With r²SCAN+U, we obtain for Li3NiFe3O8 in R-3m, rhombohedral a total magnetic moment per atom of 0.00 μB per atom.
With r2SCAN, we obtain for Cs2NaAgF6 in Fm-3m a total magnetic moment per atom of 0.00 μB per atom.
With r2SCAN, we obtain for HfTaCo6Be2B2 in P6/mmm, hexagonal a total magnetic moment per atom of 0.00 μB per atom.
Calculations on NaCo2Te2 in I4/mmm with r2SCAN (remark: the magnetic order is undecided) yield a total magnetic moment per atom of 0.00 μB per atom.
Calculations on FeVF6 in P2_1/c, monoclinic with r²SCAN+U yield a total magnetic moment per atom of 0.00 μB per atom.
Calculations on RbNa7Co2O6 in C2/m, monoclinic with PBE yield a total magnetic moment per atom of 0.00 μB per atom.
In experiments on GdN (Fm-3m), the saturation moment per atom is 3.3 μB (0 K). Calculations on GdN in P6_3/mmc, hexagonal with r2SCAN yield a total magnetic moment per atom of 3.50 μB per atom.
Calculations on Li4NiN2 in Cm, monoclinic with r2SCAN yield a total magnetic moment per atom of 0.29 μB per atom.
With HSE06, we obtain for Na3Lu2Nb3O12 in Ia-3d, cubic a total magnetic moment per atom of 0.00 μB per atom.
Experimentally, Fe2NiGa (inverse Heusler, Hg2CuTi type, F-43m) has a saturation moment per atom of 1.222 μB (SQUID magnetometry). Calculations on Fe2NiGa in P4/nmm, tetragonal with PBE yield a total magnetic moment per atom of 1.21 μB per atom.
Calculations on Ta4WNi2Os in P4mm, tetragonal with PBE yield a total magnetic moment per atom of 0.00 μB per atom.
Calculations on CsCa2Cl5 in Cmcm, orthorhombic with r²SCAN+rVV10 yield a total magnetic moment per atom of 0.00 μB per atom.
Calculations on Cr2Os in Fd-3m with PBE yield a total magnetic moment per atom of 0.00 μB per atom.
With PBE, we obtain for TiTaOs2 in Fm-3m, cubic a total magnetic moment per atom of 0.00 μB per atom.
Calculations on Tc3Ge3As4 in Im-3m, cubic with r²SCAN+rVV10 yield a total magnetic moment per atom of 0.00 μB per atom.
With PBE, we obtain for Lu2HfO4Br2 in I4/mmm, tetragonal a total magnetic moment per atom of 0.00 μB per atom.
With PBE, we obtain for marcasite-type FeP2 in Pnnm, orthorhombic a total magnetic moment per atom of 0.00 μB per atom.
Calculations on NaNi2SbO6 in P312, trigonal with r²SCAN+U yield a total magnetic moment per atom of 0.00 μB per atom.
Calculations on Mn2MoO6 in P42/mnm with r²SCAN+U yield a total magnetic moment per atom of 0.89 μB per atom.
With r²SCAN+rVV10, we obtain for Mn2Sc7S10 in C2/m a total magnetic moment per atom of 0.00 μB per atom.
Calculations on La2Os2Zn in Immm, orthorhombic with r2SCAN yield a total magnetic moment per atom of 0.00 μB per atom.
With r²SCAN+rVV10, we obtain for KAlTe2 in I-42d, tetragonal a total magnetic moment per atom of 0.00 μB per atom.
With PBE, we obtain for U2V in P6/mmm, hexagonal a total magnetic moment per atom of 0.00 μB per atom.
With r²SCAN+rVV10, we obtain for LuSI in Pmmn, orthorhombic a total magnetic moment per atom of 0.00 μB per atom.